WC predicts that a (11-20)-oriented surface of hcp nickel [P6_3/mmc, hexagonal] (7.3 Å slab) has a density of states N(E) averaged over approximately EF ± 0.2 eV of 1.640 states/eV per atom, a spin polarization P close to the Fermi level of -80.26 % and a highest spin moment of any atom of 0.795 μ_B.
DFT-PBEsol predicts that a (0001)-oriented surface of Fe4CoGa2 [R-3m, rhombohedral] (17.4 Å slab) has a density of states N(E) averaged over approximately EF ± 0.2 eV of 0.862 states/eV per atom, a spin polarization P close to the Fermi level of -24.16 % and a highest spin moment of any atom of 2.661 μ_B.
DFT (LDA) gives Ru4Rh5 [I4/mmm, tetragonal] a density of states N(E) averaged over approximately EF ± 0.2 eV of 0.952 states/eV per atom.
DFT-HSE06 gives Ag substituting for In in ZrRhNiIn [F-43m] (1 in 8) (remark: doubtful: it includes the strain energy of another functional's geometry) a substitutional energy of 1.22 eV.
DFT-r2SCAN predicts that Ta2Mo3 [P4/mmm, tetragonal] has a mean atomic volume of 16.4 Å³ per atom.
r2SCAN+rVV10 predicts that the (11-20) surface of Y2CN2O2 [P-3m1] (5.5 Å film) has a conduction band minimum below the vacuum level of 1.42 eV.
DFT-PBEsol predicts that the (001) surface of Ni2HfSi [Pmma] (6.0 Å film) has a density of states N(E) averaged over approximately EF ± 0.2 eV of 0.852 states/eV per atom.
vdW-DF-cx predicts that Cu substituting for Pt in RhPt2ZnO6 [Cmmm] (1 in 6) has a density of states N(E) averaged over approximately EF ± 0.4 eV of 0.418 states/eV per atom and a spin polarization P close to the Fermi level of -3.27 %.
DFT-r2SCAN gives neutral Vac_Zr (next to 6 Mg and 6 Zr) in Mg4Zr5 [I4/mmm, tetragonal] (calculated in a cell of 27 atoms) (remark: doubtful: the average over energy may be far from the value at the Fermi level itself, and can even change the other way) a density of states N(E) averaged over approximately EF ± 0.4 eV of 0.960 states/eV per atom.
DFT-r2SCAN predicts that I_Te (site 1 of 2) in Cd3Hg3S4Te2 [P3m1, trigonal] (site fraction 1/6) has a calculated E_LUMO − E_HOMO of 0.000 eV.
DFT-HSE06 predicts that a (100)-oriented surface of CaGa3Al [I4mm, tetragonal] (13.0 Å slab) has a work function of 3.91 eV.
AK13 gives Mg_Ti in tetragonal barium metatitanate (25% Mg doping) a total spin moment per cell of 2.003 μ_B and a highest spin moment of any atom of 0.184 μ_B.
MACE-MPA-0+D3(BJ) (machine-learned potential) predicts that LiAg3Cl4 [I-42m, tetragonal] has a mean atomic volume of 24.9 Å³ per atom.
DFT-PBEsol predicts that the (100) surface of RuIr2Cu2Al4 [I-4m2] (6.1 Å film) has a calculated electronic band gap of 0.00 eV.
BEEF-vdW gives Ti3Cu4 [I4/mmm, tetragonal] a density of states N(E) averaged over approximately EF ± 0.4 eV of 0.582 states/eV per atom, a spin polarization P close to the Fermi level of 2.13 % and a highest spin moment of any atom of 0.313 μ_B. Experiment gives it an ordered moment of 0.17 μB (single crystal, for Ti, 5 K, single-crystal neutron diffraction).
r2SCAN+D4 gives a (11-20)-oriented surface of ordered Hg0.5Zn0.5S0.75Te0.25 [P3m1, trigonal] (6.1 Å slab) an ionization potential of 5.71 eV.